Computed values

## Sc3Fe2Si3 [Cmcm]
r2SCAN results
enthalpy of formation: -0.68 eV atom⁻¹

## Ca5V3O12 [P212121, No. 19]
r²SCAN+U results
enthalpy of formation: -3.04 eV atom⁻¹

## MgGaF5 [C2221, No. 20]
r2SCAN results
enthalpy of formation: -3.29 eV atom⁻¹

## CoC4H2O4·3H2O [P-1, No. 2]
r²SCAN+rVV10 results
enthalpy of formation: -0.89 eV atom⁻¹

## Ru3Si [P4/mmm, No. 123]
r2SCAN results
enthalpy of formation: -0.25 eV atom⁻¹

## SbO2(OH) [Fdd2, No. 43]
r2SCAN results
enthalpy of formation: -1.28 eV atom⁻¹

## alpha-Bi2O3 [P21/c]
r2SCAN results
enthalpy of formation: -1.28 eV atom⁻¹
measured: formation enthalpy -577 kJ/mol (298 K)

## SrV4O8 [P21/c, No. 14]
r²SCAN+U results
enthalpy of formation: -2.65 eV atom⁻¹

## Sc4C3 [I-43d, No. 220]
r2SCAN results
enthalpy of formation: -0.64 eV atom⁻¹

## LiFeSi4O10 [P2/c, No. 13]
r²SCAN+U results
enthalpy of formation: -2.82 eV atom⁻¹

## Ag6VF12 [R-3]
r2SCAN results
enthalpy of formation: -1.77 eV atom⁻¹

## FeBe3 [Pm-3m, No. 221]
r2SCAN results
enthalpy of formation: -0.16 eV atom⁻¹

## AgPtO2 [P2/m, No. 10]
r2SCAN results
enthalpy of formation: -0.46 eV atom⁻¹

## Tc2Fe4Ga2C [P4/mmm, No. 123]
r2SCAN results
enthalpy of formation: -0.03 eV atom⁻¹

## spinel AlV2O4 [Fd-3m, No. 227]
r2SCAN results
enthalpy of formation: -2.83 eV atom⁻¹

## Mg2ZrO4 [P4322]
r2SCAN results
enthalpy of formation: -3.24 eV atom⁻¹

## LiInO2 [I41/amd]
r2SCAN results
enthalpy of formation: -1.95 eV atom⁻¹

## ZrV3O9 [Cc]
r²SCAN+U results
enthalpy of formation: -2.67 eV atom⁻¹

## ordered CuGa0.5Al0.5S2 [I-4, No. 82]
r2SCAN results
enthalpy of formation: -0.84 eV atom⁻¹

## KMnPO4 [P-1, No. 2]
r²SCAN+U results
enthalpy of formation: -2.49 eV atom⁻¹

## Li2Ca3Ga9 [Immm]
r2SCAN results
enthalpy of formation: -0.51 eV atom⁻¹

## LiVN2 [Pna21, No. 33]
r2SCAN results
enthalpy of formation: -1.02 eV atom⁻¹

## Li2AgF3 [P-3m1, No. 164]
r²SCAN+rVV10 results
enthalpy of formation: -2.50 eV atom⁻¹

## NaMo2(P2O7)2 [P1, No. 1]
r²SCAN+U results
enthalpy of formation: -2.40 eV atom⁻¹

## TiFe14Ga [Cmmm, No. 65]
r2SCAN results
enthalpy of formation: -0.07 eV atom⁻¹

## YTiSi [P4/nmm, No. 129]
r2SCAN results
enthalpy of formation: -0.74 eV atom⁻¹

## spinel CdGa2O4
r2SCAN results
enthalpy of formation: -1.86 eV atom⁻¹
measured: formation enthalpy -1356 kJ/mol (298 K, Kubaschewski's thermochemical tables)

## Er2Fe2Ge2C [C2/m, No. 12]
r2SCAN results
enthalpy of formation: -0.59 eV atom⁻¹

## Rh3Pb2Se2 [R-3m]
r2SCAN results
enthalpy of formation: -0.38 eV atom⁻¹

## cubic double perovskite Rb2NaBiF6
r2SCAN results
enthalpy of formation: -2.83 eV atom⁻¹

## HfWTc2 [Fm-3m, No. 225]
r2SCAN results
enthalpy of formation: -0.38 eV atom⁻¹

## CuCdGaS3 [Cm, No. 8]
r2SCAN results
enthalpy of formation: -0.72 eV atom⁻¹